Simulation summary

Calculations on BaMn2As2O (P4/mmm) with HSE yield a calculated bandgap energy of 0.00 eV.

Calculations on In4N3P (P-43m) with AM05 yield an E_form of 0.03 eV/atom.

With r²SCAN, we obtain for V2Nb4C3 (P-3m1) a volume of 13.1 Å^3/atom.

Calculations on Na4H2O2BrCl (Pm) (-1% [010] uniaxial strain) with GGA-PBEsol (remark: without LO-TO splitting) yield a top zone-centre optical mode of 3619 cm^-1.

Calculations on Pd3Zn (Pm-3m) (+1.5% biaxial strain in the (001) plane, other dimensions held) with r²SCAN-L yield a density of states N(E) averaged over approximately EF ± 0.2 eV of 1.101 states/eV per atom, an average Fermi velocity of 3.366 10⁵ m/s, a strain-induced change in total energy of 6.091 meV atom⁻¹ and a mean biaxial stress (tension positive) of 4.364 GPa.

Calculations on Ti2MoAl3 (Cmmm) with N12 yield an E_form of -0.36 eV/atom.

Calculations on LiHTe (Ama2) with r²SCAN yield a crystal density of 3.189 g/cm^3, a mean nearest-neighbor separation of 2.054 Å, a lattice constant a of 6.804 Å, a b-axis length of 6.492 Å, a c-axis length of 6.391 Å and an average distance from the Te site to its first coordination shell of 1.662 Å.

Calculations on Cd4Mg2STe5 (P3m1) with LDA yield an E_form of -0.58 eV/atom.

Calculations on Hf6Te3Se (Amm2) with HSE12s yield a calculated bandgap energy of 0.00 eV.

Calculations on aluminum arsenate (AlAsO4) (F-43m) with PET-OMAD-S (machine-learned potential) (remark: without LO-TO splitting) yield a top zone-centre optical mode of 1082 cm^-1.

With r²SCAN+SOC, we obtain for CaPtAuIn (R3m) a volume of 22.1 Å^3/atom.

Calculations on GaIn3As3Sb (Cm) with PET-OMat-S (machine-learned potential) yield a volume of 29.7 Å^3/atom.

With LDA, we obtain for Zr2CuAl (Pmmm) an E_form of -0.28 eV/atom.

With LDA, we obtain for RuGe2 (I4/mcm) a volume of 15.2 Å^3/atom.

With HSE, we obtain for CuGa7 (Fm-3m) an E_form of 0.06 eV/atom.

Calculations on TiAgAl (Immm) with SCAN (remark: doubtful: it includes the strain energy of another functional's geometry) yield an E_form of -0.24 eV/atom.

With PBEsol+DMFT, we obtain for K2Li2TiSe4 (C222) (in the K2Li2TiTe4 lattice) a largest long-lived d-shell local moment in the paramagnetic state of 0.060 μ_B and a maximum short-time (τ = 0) d-shell moment of 1.500 μ_B.

With PET-OMat-S (machine-learned potential), we obtain for TaAlCo4 (F-43m) a minimum optical phonon frequency ω_min at the Γ point (imaginary modes negative) of 29.10 cm^-1.

With GGA-PBEsol, we obtain for nickel germanide (NiGe) (P2_13) (remark: without LO-TO splitting) a top zone-centre optical mode of 246 cm^-1.

Calculations on AlLa (Pm-3m) with HISS yield a volume of 27.6 Å^3/atom.

With r²SCAN, we obtain for Mn2Fe2InGa3 (Fmmm) (remark: not the ground state) a density of states N(E) averaged over approximately EF ± 0.4 eV of 0.443 states/eV per atom, a spin polarization near EF of -12.49 % and a largest local spin magnetic moment μ_spin of 3.570 μ_B.

Calculations on CN6O (Pnma) (P = 2 GPa) with HSE06+D3(BJ) yield a calculated bandgap energy of 4.93 eV.

Calculations on V2Mn (I4/mmm) with r²SCAN+rVV10 yield a density of states N(E) averaged over approximately EF ± 0.2 eV of 0.450 states/eV per atom and an average Fermi velocity of 5.185 10⁵ m/s.

Calculations on FeCo2Sb (I4/mmm) with SevenNet-l3i5 (machine-learned potential) yield an E_form of -0.09 eV/atom.

Calculations on AlB2-type titanium diboride with GGA-PBEsol yield a density of states N(E) averaged over approximately EF ± 0.4 eV of 0.131 states/eV per atom, a modulus of rigidity (Hill average) of 271.4 GPa, a Young's modulus (Voigt–Reuss–Hill average) of 607.2 GPa, an elastic stiffness c11 of 679.1 GPa, an elastic stiffness c12 of 71.10 GPa and an elastic stiffness c13 of 108.1 GPa. Measurements on it find a shear modulus of 249 GPa (ceramic), a Young's modulus of 560 GPa (hexagonal), a C11 of 690 GPa (single crystal), a C12 of 56.5 GPa (single crystal, 300 K, rectangular parallelepiped resonance) and a C13 of 101 GPa (hexagonal).

Calculations on Au2Al2Se3S (P1) with HSE yield a volume of 21.2 Å^3/atom.

With r²SCAN, we obtain for SrCa5O6 (C2/m) a minimum optical phonon frequency ω_min at the Γ point (imaginary modes negative) of 153.5 cm^-1, an orientationally averaged electronic relative permittivity εr,∞ of 3.527 and a n_avg (long-wavelength limit, mean over directions) of 1.878.

Calculations on Al2Ir (Pmmm) with HSE12s yield a volume of 14.0 Å^3/atom.

Calculations on In2SnS5 (P1) (in the In2SnSe5 lattice) with HSE yield a minimum optical phonon frequency ω_min at the Γ point (imaginary modes negative) of 42.12 cm^-1.

Calculations on Zr2N2Te (P63/mmc) (at 5 GPa) with r²SCAN (remark: without LO-TO splitting) yield a top zone-centre optical mode of 614 cm^-1.

Calculations on Cd3In2GaP3Se3 (Cm) (at 2 GPa) with HSE yield a calculated minimum direct band gap of 1.568 eV.

With HSE, we obtain for tantalum monosulfide (TaS) (P6_3/mmc) a density of states N(E) averaged over approximately EF ± 0.4 eV of 0.459 states/eV per atom and a highest Γ-point phonon frequency of the simulation cell of 386.9 cm^-1.